Computed values

| Formula | Space group | Method | Shear modulus [GPa] | Young's modulus [GPa] | experiment |
|---|---|---|---|---|---|
| Cu$_{2}$MgHfO$_{4}$ | P2/m, #10 | r2SCAN meta-GGA | 49 | 132 | - |
| Hf$_{2}$Mo$_{3}$Si | R$\bar{3}$m, #166 | r2SCAN meta-GGA | 69 | 184 | - |
| Ca$_{3}$YCu$_{4}$O$_{8}$ | I4/mmm, #139 | r2SCAN meta-GGA | 68 | 176 | - |
| Cr$_{2}$Mn$_{3}$As$_{3}$ | I4/mmm, #139 | r2SCAN meta-GGA | 34 | 88 | - |
| GaN | P63mc | r2SCAN meta-GGA | 47 | 115 | GaN (hexagonal, P63mc): shear modulus = 121 GPa (Voigt average of measured single-crystal stiffnesses); GaN (wurtzite, P63mc): Young's modulus = 287 GPa |
| columbite-type MgV2O6 | Pbcn | r2SCAN+U | 68 | 177 | - |
| RbWN$_{2}$ | Fd$\bar{3}$m, #227 | r2SCAN meta-GGA | 17 | 48 | - |
| HfTaAu | P4/nmm, #129 | r2SCAN meta-GGA | 67 | 178 | - |
| IrGeAs | Pmn2$_{1}$, #31 | r2SCAN+rVV10 | 115 | 282 | - |
| RaCu2SnTe4 | P3121 | r2SCAN+rVV10 | 19 | 48 | - |
| C14 Laves phase DyMg$_{2}$ | P6$_{3}$/mmc, #194 | r2SCAN meta-GGA | 26 | 66 | - |
| Cu2ZnSiSe4 | I-4 | r2SCAN meta-GGA | 32 | 83 | - |
| BiCuTe$_{2}$ | P3m1, #156 | r2SCAN meta-GGA | 22 | 58 | - |
| LiAl5S8 | P-4 | r2SCAN meta-GGA | 28 | 70 | - |
| Mo3Tc4Ge | Im-3m | DFT (PBEsol) | 95 | 256 | - |
| LiSc$_{2}$Al$_{5}$ | I4/mmm, #139 | r2SCAN+rVV10 | 70 | 163 | - |
| PdAu$_{2}$Be$_{3}$ | P4mm, #99 | r2SCAN meta-GGA | 48 | 129 | - |
| LiCoSiO$_{4}$ | Imma, #74 | r2SCAN+U | 116 | 288 | - |
| YVGe$_{3}$ | P6$_{3}$/mmc, #194 | r2SCAN meta-GGA | 56 | 141 | - |
| ZrTiO4 | P2/c | r2SCAN+rVV10 | 92 | 241 | ZrTiO4 (alloy, Pbcn): Young's modulus = 161 GPa (impulse excitation on ceramics of several porosities) |
| beta-SrSi$_{2}$ | I4$_{1}$/amd, #141 | r2SCAN meta-GGA | 43 | 102 | - |
| Pt$_{2}$VO$_{6}$ | P2/m, #10 | r2SCAN+U | 69 | 184 | - |
| NaPtRhO4 | Imma | r2SCAN meta-GGA | 44 | 120 | - |
| chalcopyrite CdSiAs$_{2}$ | - | r2SCAN+rVV10 | 34 | 89 | - |
| ordered WSe$_{1.25}$S$_{0.75}$ | R3m, #160 | r2SCAN+rVV10 | 38 | 93 | - |
| ordered CdSe$_{0.5}$S$_{0.5}$ | Pna2$_{1}$, #33 | r2SCAN+rVV10 | 15 | 41 | - |
| La$_{4}$Bi$_{2}$Sb | I$\bar{4}$2d, #122 | DFT (PBEsol) | 28 | 73 | - |
| LaCrO3 | Pnma | r2SCAN meta-GGA | 98 | 250 | - |
| Zr$_{3}$O$_{2}$ | R$\bar{3}$c, #167 | r2SCAN meta-GGA | 109 | 275 | - |
| Cu$_{3}$AgP$_{8}$ | P2$_{1}$/c, #14 | DFT (PBEsol) | 49 | 125 | - |
| BaHfN$_{2}$ | P4/nmm, #129 | r2SCAN meta-GGA | 45 | 119 | - |
| 2H delafossite AuAlO$_{2}$ | - | r2SCAN+rVV10 | 78 | 206 | - |